Compound, Space group, Case, Theory, Remark, Result, expt.
Pd2PtCu, Cmmm, (110) surface, r2SCAN, -, surface energy 1.6 J/m2, -
Co15B16As, Cm, -, r2SCAN, -, bulk modulus 282 GPa, -
ZrPd5Ge, P4/mmm, -, r2SCAN, -, magnetic moment 0.0 μB/atom, -
YCoNi4, Cmmm, -, r2SCAN, -, magnetic moment 0.6 μB/atom, -
gurimite (barium orthovanadate), -, -, r2SCAN, -, formation energy -3.2 eV/atom, -
CuNbO3, Cmcm, -, HSE06, -, "least vertical distance from the electrons' band to the next, near its edge, in HSE06, up to 5 eV 0.16 eV", -
DyHCl2, P6_3/mmc, (0001) surface, "HSE06, as a correction to r²SCAN+rVV10", 4f levels left out, ionisation energy by HSE06 7.83 eV; electron affinity by HSE06 2.46 eV, -
TiCu3Zn, Cmcm, (151) surface, r2SCAN, -, work function 4.3 eV, -
Zr6In2N, Fm-3m, interstitial H, r2SCAN, -, volume that one added H atom takes up 0.2 Å³; change of the cell's net moment with one H atom added -1.02 μB, -
ScNiCu, Imma, "(010) surface, no spin", r2SCAN, -, work function 3.8 eV, -
Tl4Si5O12, C2/c, -, G0W0 from r²SCAN, -, "computed excess of the least direct gap over the band gap by G0W0, before the exciton 0.00 eV", -
Bi2Zr2O7 (bismuth zirconate), Fd-3m, -, HSE06, -, computed band gap 4.0 eV, "Bi2Zr2O7 (defect fluorite, Fm-3m): band gap = 2.27 eV (powder, UV-Vis-NIR diffuse reflectance)"
Ca2Mo3O8, P-1, (101) surface, r²SCAN+U+rVV10, -, surface energy 1.3 J/m2, -
Y3GeN2, P6_3/mmc, -, HSE06, -, computed band gap 0.0 eV, -
Mn4Co8Ga3As, R-3m, -, r2SCAN, -, density 8.82 g/cm³; energy above competing phases 0 meV/atom; cohesive energy 4.12 eV/atom; states at Fermi level 0.48 per eV per atom, -
MgHg2CdTe4, I-4, -, r²SCAN+rVV10, -, shear modulus 13 GPa; Young's modulus 36 GPa, -
BiInO4, P2_1/c, (11-1) surface, "HSE06, as a correction to r²SCAN+rVV10", a learned potential puts a cut that couldn't be used 0.09 J/m² lower, ionisation energy by HSE06 8.88 eV; electron affinity by HSE06 at the most stable face 7.52 eV, -
Bi2TeS2, R3m, -, r2SCAN, -, "density-of-states mass of the electrons 0.28 mₑ; density-of-states mass of the holes 0.44 mₑ; mean hole mass in r2SCAN 0.43 mₑ; electrons' least distance to the next band, among the states near their edge 0.83 eV; electron mass in the lightest direction 0.24 mₑ; electron mass in the heaviest direction 0.50 mₑ", -
YO(NO3) (yttrium oxynitrate), Pcca, -, G0W0 from r²SCAN, -, computed band gap by G0W0 5.84 eV, -
Mg6Bi2PN, Fm-3m, -, "the study of doping limits (r²SCAN, against HSE06's band edges)", -, n-type doping limit below the conduction-band bottom -0.25 eV, -
CaGa4O7, C2/c, -, r²SCAN+rVV10, -, "electrons' distance to the next band at their edge 2.98 eV; holes' least distance to the next band, among the states near their edge 0.23 eV; hole mass in the lightest direction 1.00 mₑ; distance from the holes' edge to the other spin's 0.00 eV; holes' distance to the next band at their edge 0.31 eV", -
BaRu2B2, I4/mmm, -, HSE06, -, computed band gap 0.0 eV, -
Zr5C3N2, R-3m, -, r2SCAN, -, "mean linear thermal expansion at 300 K in the full quasi-harmonic approximation by r2SCAN 6.4 10⁻⁶/K; share of the positive part of the expansion at 300 K that modes with a negative Grüneisen parameter cancel, by r2SCAN 0.00 %", -
K3AsSe4, Pnma, -, r2SCAN, -, formation energy -1.0 eV/atom, -